r2SCAN predicts that CaMoB3 (space group P21/m, no. 11) has a cell volume per atom of 11.5 Å³ per atom.
r2SCAN predicts that RbHgClF2 (space group P4/mmm, no. 123) has a cell volume per atom of 22.1 Å³ per atom.
r2SCAN gives HfTaFe2 (space group P4/mmm) a cell volume per atom of 14.8 Å³ per atom.
r2SCAN predicts that Ni14IrCu (space group Amm2) has a cell volume per atom of 10.9 Å³ per atom.
r2SCAN+rVV10 gives Cs2ThS3 (space group C2/m, no. 12) a cell volume per atom of 33.8 Å³ per atom.
r2SCAN predicts that PtSn (space group Pnma, no. 62) has a cell volume per atom of 19.6 Å³ per atom. Experiment gives PtSn (P63/mmc) a volume of 19.91 Å³/atom (diffraction).
r2SCAN gives Zr2PtAl3 (space group R-3m, no. 166) a cell volume per atom of 17.2 Å³ per atom.
r2SCAN predicts that SrCaSi (space group P-62m, no. 189) has a cell volume per atom of 30.3 Å³ per atom. Measurements on SrCaSi (Pnma) find a volume of 30.63 Å³/atom (diffraction).
r2SCAN+rVV10 predicts that Y2Sb2O (space group C2/m, no. 12) has a cell volume per atom of 24.5 Å³ per atom.
r2SCAN predicts that La12SnSi6 (space group Im-3, no. 204) has a cell volume per atom of 30.7 Å³ per atom.
r2SCAN predicts that TaCoRuAl (space group F-43m, no. 216) has a cell volume per atom of 13.9 Å³ per atom.
r2SCAN+rVV10 predicts that RbCaNpCl6 (space group P-31c) has a cell volume per atom of 33.3 Å³ per atom.